Simulation summary

When unstrained Cu2HgGeS4 (I-42m) is measured, the volume is 19.84 Å³/atom (diffraction). With r2SCAN+SOC, we obtain for stannite Cu2HgGeS4 (I-42m) (+1% biaxial strain in the (110) plane) an atomic volume of 20 Å³/atom.
Calculations on As1 Ge1 Mg1 P1 (I2_12_12_1, #24) with PET-OMAD-S (machine-learned potential) yield an atomic volume of 23 Å³/atom.